Compound, Space group, Case, Theory, Remark, Result, measured
orthorhombic In4PNSb2, Amm2, -, HISS, -, DOS near E_F (about ±0.2 eV) 0.126 states/eV per atom, -
tetragonal Rh3Al2In, P4/mmm, -, HSE, doubtful: it includes the strain energy of another functional's geometry, E_form -1.11 eV atom⁻¹, -
orthorhombic Cu2SiS3, Cmc21, +1% uniaxial deformation along [100], GGA-PBEsol, -, mean atomic volume 17.1 Å³/atom, -
Cs2Ag3H5, C2/m, -, DD-r²SCANH, -, calculated electronic band gap 2.61 eV, -
tetragonal CuAl5, P4/mmm, -, GGA-PBEsol, -, room-temperature resistivity 4.5 μΩ cm, -
Hf2Pt2TlSb, I-42d, -, GGA-PBEsol, doubtful, average electronic part of the relative permittivity 18.26; directionally averaged lattice thermal conductivity κ_L at 300 K 7.909 W/(m·K); κ_L perpendicular to c at 300 K 8.069 W/(m·K); c-axis lattice thermal conductivity at 300 K 7.589 W/(m·K); average lattice thermal conductivity of the isotopically pure crystal at 300 K 7.939 W/(m·K); polarization-averaged long-wavelength refractive index 4.273, -
tetragonal MgAg2SiTe4, I-4, -, HISS, -, lowest zone-center optical phonon frequency (negative if imaginary) 31.55 cm⁻¹, -
tetragonal ZrPtO4, I41md, -, MS-B86bl, -, calculated smallest valence-to-conduction band gap at the same k-point 1.329 eV, -
BaSe3, C2/m, -, r²SCAN, -, lattice parameter a 10.51 Å; b-axis lattice constant 5.093 Å; lattice constant c 4.501 Å; density ρ 5.258 g cm⁻³; mean NN distance 2.828 Å; β angle of the conventional unit cell 101.0 °, "BaSe3 (BaS3 type, P-421m): density 5.52 g/cm³ (X-ray powder diffraction)"
LaScP2, P4/mmm, -, PET-MAD-S 1.6 (machine-learned potential), -, bulk modulus K 76 GPa, -
tetragonal La2AuAl7, P-4m2, -, GGA-PBEsol, without LO-TO splitting, ω_max(Γ) 396 cm⁻¹, -
antiperovskite Mn4N, -, at 6 GPa, AM05, -, mean atomic volume 9.8 Å³/atom, Mn4N (Pm-3m) at ambient pressure: volume 11.57 Å³/atom (diffraction)
Li4CuNBr2, Immm, -, HSE, -, calculated electronic band gap 2.49 eV, -
La3Ga2, I4/mmm, -1.5% biaxial strain in the (001) plane, HSE, -, calculated electronic band gap 0.00 eV, -
trigonal Hf3TiSe5Te3, P3m1, at 4 GPa, r²SCAN+rVV10, -, lowest zone-center optical phonon frequency (negative if imaginary) 22.04 cm⁻¹, -
Hf2GaN, P63/mmc, -, HSE, -, DOS near E_F (about ±0.2 eV) 0.265 states/eV per atom, -
tetragonal K2CdZrO4, I-4, -, GGA-PBEsol, -, lowest zone-center optical phonon frequency (negative if imaginary) 84.01 cm⁻¹; average electronic part of the relative permittivity 3.267; polarization-averaged long-wavelength refractive index 1.808; double refraction (n_e − n_o) -0.021, -
tetragonal ZrGeO4, I41/amd, -, r²SCAN, -, E_form -2.83 eV atom⁻¹, -
monoclinic GaAl5Sb5As, Cm, -, rVV10, -, mean atomic volume 29.3 Å³/atom, -
trigonal Al6P5As, P3m1, -, GGA-PBEsol, without LO-TO splitting, ω_max(Γ) 472 cm⁻¹, -
ScGaSe2O6F2, Pm, -, vdW-DF-cx, -, calculated electronic band gap 3.10 eV, -
monoclinic Ta3WAs4, C2, -, GGA-PBEsol, without LO-TO splitting, ω_max(Γ) 284 cm⁻¹, -
Ga3AlP3As, R3m, -, GFN1-xTB (tight binding), -, mean atomic volume 22.4 Å³/atom, -
tetragonal MgScGa6, P4/mmm, -, AM05, -, calculated electronic band gap 0.00 eV, -
cubic MgZnAl, F-43m, -, r²SCAN+rVV10, -, E_form 0.00 eV atom⁻¹, -
BaSr3SbBr5, Imm2, "-2.4% biaxial strain in the (010) plane, other dimensions held", r²SCAN, -, mean NN distance 3.104 Å; minimum first-shell coordination distance d_min of Sb 3.197 Å; maximum distance from Sb to its first-shell neighbors 3.370 Å, -
Ca2PtFeN, P4/mmm, -, r²SCAN, -, mean atomic volume 18.0 Å³/atom, -
perovskite Sc3AlN, -, -, r²SCAN, -, bulk modulus K 116 GPa, -
monoclinic HgAsOSe, C2, -, TM, -, directional harmonic mean hole mass ⟨1/m_h*⟩⁻¹ 0.862 m₀, -
Ru2Si, Fm-3m, at 8 GPa, LDA, -, calculated electronic band gap 0.00 eV, -
tetragonal ordered Mg0.25Hg0.75Te, I-42m, -, r²SCAN, -, lattice parameter a 6.547 Å; lattice constant c 13.10 Å; density ρ 6.725 g cm⁻³; mean NN distance 2.817 Å, -
trigonal TaCrC, P3m1, -, HSE, -, elastic stiffness coefficient c13 143.7 GPa; elastic stiffness coefficient c33 517.9 GPa; elastic stiffness coefficient c44 108.3 GPa; polycrystalline Poisson's ratio ν (Hill average) 0.263; polycrystalline longitudinal sound velocity 6.377 km s⁻¹; v_t (polycrystal) 3.616 km s⁻¹, -